Experimentally, unstrained HfSiO4 (I41/amd) has a thermal conductivity of 11 W/(m K) (polycrystal, 295 K) and a thermal conductivity of 13.3 W/(m K) (polycrystal, 97.6% dense, 303 K, laser flash and hot disk).
Q: What does PET-OMat-S+D3(BJ) (machine-learned potential) give for zircon-type hafnium(IV) silicate (+1.5% biaxial strain parallel to (001))?
A: The mean lattice thermal conductivity at 300 K is 16.52 W/(m K), the lattice thermal conductivity across the c axis at 300 K is 15.09 W/(m K), the lattice thermal conductivity along the c axis at 300 K is 19.39 W/(m K) and the mean lattice thermal conductivity at 300 K with a single isotope of each element is 16.63 W/(m K).

Task: estimate the PET-OMat-S (machine-learned potential) result for Mg3ZnO4 in C2/m (at 4.5 GPa).
Answer: mean lattice thermal conductivity at 300 K 13.72 W/(m K) and mean lattice thermal conductivity at 300 K with a single isotope of each element 14.28 W/(m K)

Q: What does r2SCAN give for LiSr2AuO4 in P4/mmm?
A: The mean lattice thermal conductivity at 300 K is 5.881 W/(m K), the lattice thermal conductivity across the c axis at 300 K is 5.710 W/(m K), the lattice thermal conductivity along the c axis at 300 K is 6.224 W/(m K) and the mean lattice thermal conductivity at 300 K with a single isotope of each element is 5.932 W/(m K).

Task: estimate the PBEsol result for scandium copper oxide (ScCuO₂) in C2/m (remark: doubtful: it relaxed to a cell whose proportions differ from the given one's by over 8%).
Answer: mean lattice thermal conductivity at 300 K 17.05 W/(m K), lattice thermal conductivity across the c axis at 300 K 15.64 W/(m K), lattice thermal conductivity along the c axis at 300 K 19.86 W/(m K) and mean lattice thermal conductivity at 300 K with a single isotope of each element 17.28 W/(m K)

Experimentally, Sr0.5Ca0.5F2 (alloy, Fm-3m) has a thermal conductivity of 3.38 W/(m K) (295 K).
Task: estimate the PET-OMAD-S (machine-learned potential) result for ordered Sr₀.₅Ca₀.₅F₂ in P4/nmm ((2+2) SL).
Answer: mean lattice thermal conductivity at 300 K 3.937 W/(m K), lattice thermal conductivity across the c axis at 300 K 4.512 W/(m K), lattice thermal conductivity along the c axis at 300 K 2.787 W/(m K) and mean lattice thermal conductivity at 300 K with a single isotope of each element 3.942 W/(m K)

Q: What does PET-OMat-S (machine-learned potential) give for B1 Ga2 P3 in P3m1 (-0.75% biaxial strain parallel to (0001))?
A: The mean lattice thermal conductivity at 300 K is 28.38 W/(m K), the lattice thermal conductivity across the c axis at 300 K is 28.07 W/(m K), the lattice thermal conductivity along the c axis at 300 K is 28.99 W/(m K) and the mean lattice thermal conductivity at 300 K with a single isotope of each element is 29.74 W/(m K).

Q: What does r2SCAN give for O6 Se1 Te1 in R3̄ ((1+1) SL)?
A: The mean lattice thermal conductivity at 300 K is 53.56 W/(m K), the lattice thermal conductivity across the c axis at 300 K is 47.41 W/(m K), the lattice thermal conductivity along the c axis at 300 K is 65.87 W/(m K) and the mean lattice thermal conductivity at 300 K with a single isotope of each element is 55.27 W/(m K).

Task: estimate the r2SCAN result for silver tantalate (AgTaO₃) in R3̄c (remark: doubtful: two programs disagree under PBEsol).
Answer: mean lattice thermal conductivity at 300 K 5.173 W/(m K), lattice thermal conductivity across the c axis at 300 K 5.039 W/(m K), lattice thermal conductivity along the c axis at 300 K 5.441 W/(m K) and mean lattice thermal conductivity at 300 K with a single isotope of each element 5.180 W/(m K)